tetragonal MoPt<sub>6</sub>Pd (#123), copper at the platinum position (next to 4 Pd and 8 Pt), 1 of 24 replaced by r²SCAN+rVV10 => density of states within about 0.4 eV of the Fermi level 0.931 states/eV per atom
CsPbCl2Br (P4/mbm), (101) surface, 9.4 Å film by r²SCAN+D3(BJ) => ionization potential 6.16 eV
trigonal ZrNi<sub>3</sub>Zn<sub>2</sub> (#164) by DFT (PBEsol) => bulk modulus 162 GPa
MgTa2O6 (C2/m) by r2SCAN meta-GGA => energy of formation -3.08 eV per atom
tetragonal FeCoHfSi<sub>2</sub> (#119), gallium at the cobalt position, 1 of 5 replaced by optPBE-vdW (remark: doubtful: it includes the strain energy of another functional's geometry) => substitution energy 2.13 eV
(10-10) hexagonal CaMgAl surface (#189), 6.8 Å thick by SG4 => work function 2.88 eV
hexagonal ZrRh<sub>3</sub>Ge<sub>2</sub> (#194), gallium at the germanium position, 1 of 12 replaced by DFT (PBEsol) => density of states within about 0.4 eV of the Fermi level 0.355 states/eV per atom
(11-20) rhombohedral Co<sub>2</sub>NiCu surface (#160), 6.2 Å thick by HSE06 hybrid DFT => calculated band gap 0.00 eV
(100) tetragonal Rb<sub>2</sub>TiCl<sub>4</sub>Br<sub>2</sub> surface (#139), 3.6 Å thick by HISS => electron affinity 4.04 eV
cubic MoIr<sub>7</sub> (#225), nickel at the iridium position (next to 10 Ir and 2 Mo), 1 of 28 replaced by HSE06 hybrid DFT => density of states within about 0.4 eV of the Fermi level 0.596 states/eV per atom
monoclinic Hg<sub>3</sub>Zn<sub>2</sub>Se<sub>5</sub> (#8), neutral mercury vacancy defect (site 1 of 3), 30-atom supercell by HSE06 hybrid DFT => calculated widest gap near the Fermi level 0.585 eV, calculated gap between filled and empty levels 0.000 eV
auricupride (AuCu<sub>3</sub>), (311) surface, 6.7 Å thick by vdW-DF3-opt2 => calculated band gap 0.00 eV [measured: bulk AuCu3 (Pm-3m): band gap 0 eV (a metal, no gap)]
ThNF (R-3m) by sX-LDA => calculated band gap 2.91 eV [measured: band gap 3.0 eV (approximate experimental value)]
orthorhombic CaV<sub>2</sub>O<sub>4</sub> (#63), nickel at the vanadium position, 1 of 12 replaced by r2SCAN meta-GGA (remark: doubtful) => substitution energy 2.34 eV
cubic VCrFe<sub>2</sub> (#216) by DFT (PBEsol) => density of states within about 0.4 eV of the Fermi level 1.065 states/eV per atom, spin polarisation near the Fermi level 24.40 %, shear modulus (Hill average) 113.1 GPa, Young's modulus (Hill average) 293.6 GPa, elastic constant C11 372.2 GPa, elastic constant C12 177.3 GPa
orthorhombic Al<sub>15</sub>SiP<sub>12</sub>As<sub>4</sub> (#44) by r2SCAN meta-GGA => lattice constant a 7.833 Å, lattice constant b 7.836 Å, lattice constant c 21.82 Å